Simulation summary

1. 3R-MoS2, nanosheet, 3 layers: HSE06@PBE calculated minimum vertical band gap 2.139 eV
2. orthorhombic BrClIn2 in Amm2, nanosheet, 3 layers: HSE06@PBE calculated minimum vertical band gap 1.980 eV
3. monoclinic GeHfO4 in P21/m, (010) face, 7.8 Å film: GGA-PBEsol calculated minimum vertical band gap 3.971 eV
4. wurtzite AlAs in P63mc, (10-10) surface, 3.5 Å film: r2SCAN+D3(BJ) calculated minimum vertical band gap 2.844 eV [experimental value: bulk AlAs (zincblende, F-43m): smallest direct gap = 3.0 eV]
5. 4H-S2Sn: HSE calculated minimum vertical band gap 2.390 eV [experimental value: S2Sn (CdI2 type (C6), P-3m1): smallest direct gap = 2.88 eV (direct transition, optical absorption)]
6. monoclinic S3SeSn2 in Cm, nanosheet, 1 layer: r2SCAN+rVV10 calculated minimum vertical band gap 1.514 eV
7. tetragonal AgCl2Li in P4/mmm: HSE06@PBE calculated minimum vertical band gap 5.167 eV
8. monoclinic Ga2In2SSe3 in Cm, nanosheet, 1 layer: PBE+D3(BJ) calculated minimum vertical band gap 1.884 eV
9. tetragonal Bi2OS2 in P4/nmm, nanosheet, 1 layer: HSEsol calculated minimum vertical band gap 1.231 eV [experimental value: bulk Bi2OS2 (tetragonal layered, CeOBiS2 type, P4/nmm): band gap = 0.99 eV (powder, diffuse reflectance)]
10. monoclinic Br3Sb in C2/m: RPBE+D3 calculated minimum vertical band gap 2.235 eV
11. monoclinic AsPS3 in P21/c, nanosheet, 2 layers: HSE06@PBE calculated minimum vertical band gap 3.059 eV
12. monoclinic MoS5TeW2 in Cm, nanosheet, 2 layers: PBE+D3(BJ) calculated minimum vertical band gap 1.208 eV
13. InScO3 in R3c, (11-20) surface, 10.9 Å film: DFT-LDA calculated minimum vertical band gap 1.882 eV
14. monoclinic In4SSe3 in Cm, nanosheet, 1 layer: HSE06@PBE calculated minimum vertical band gap 2.446 eV
15. cristobalite-like GeSe2 in I-42d: HSE06@PBE calculated minimum vertical band gap 2.494 eV [experimental value: GeSe2 (P21/c): band gap = 2.5 eV (crystalline)]
16. tetragonal Ge5Si in I-4m2: GLLB-SC calculated minimum vertical band gap 0.376 eV
17. orthorhombic AlAs2Ga2P in Imm2, (100) face, 8.0 Å film: GGA-PBE calculated minimum vertical band gap 1.346 eV
18. rhombohedral AlBN2 in R3m, (11-20) face, 7.2 Å film: DFT-LDA calculated minimum vertical band gap 2.187 eV
19. orthorhombic O5Ta2 in Cmmm, (010) face, 19.7 Å film: PBE0@PBE calculated minimum vertical band gap 4.437 eV [experimental value: bulk O5Ta2 (Amm2): band gap = 4.0 eV (powder, diffuse reflectance)]
20. rhombohedral InS in R3m: DFT-LDA calculated minimum vertical band gap 0.481 eV [experimental value: InS (orthorhombic, Pnnm): smallest direct gap = 2.58 eV (single crystal, 10 K, optical absorption)]
21. trigonal In2NP in P3m1, (11-20) face, 3.9 Å film: HSE calculated minimum vertical band gap 2.536 eV
22. trigonal AlCu2InO4 in P-3m1: HSE calculated minimum vertical band gap 3.171 eV
23. trigonal InN3ScY in P3m1: r²SCAN calculated minimum vertical band gap 2.444 eV
24. rock-salt MgSe in Fm-3m, (001) surface, 13.6 Å film: GGA-PBEsol calculated minimum vertical band gap 2.138 eV [experimental value: bulk MgSe (zincblende, F-43m): band gap = 4.0 eV]